LaRu4P12 (space group Im-3)
functional: MS2
bulk modulus: 176 GPa
experiment: bulk modulus = 170 GPa (synchrotron powder XRD in diamond anvil cell to 10 GPa)

cubic Hf3N4 (space group I-43d)
functional: revTPSS
bulk modulus: 259 GPa
experiment: bulk modulus = 227 GPa (powder, compression measurements)

β-lithium gallate
functional: revPBE
bulk modulus: 79 GPa

hercynite (iron aluminate)
functional: vdW-DF-cx
bulk modulus: 195 GPa
experiment: bulk modulus = 211 GPa

monoclinic MnCuO<sub>2</sub>
functional: r2SCAN+D3
bulk modulus: 134 GPa
experiment: bulk modulus = 116 GPa (monoclinic distorted delafossite, powder, synchrotron XRD in diamond anvil cell)

cubic barium stannate (space group Pm-3m)
functional: revPBE+D3
bulk modulus: 138 GPa
experiment: bulk modulus = 145.8 GPa (polycrystal, 95% dense, ultrasonic pulse-echo)

K2NiF4-type distrontium ruthenate
functional: revPBE+D3
bulk modulus: 139 GPa

zirconium germanate (ZrGeO<sub>4</sub>) (space group I4<sub>1</sub>/a)
functional: PBEsol, Reuss's bound at 300 K, on the crystal relaxed again in that
bulk modulus: 212 GPa
experiment: bulk modulus = 238 GPa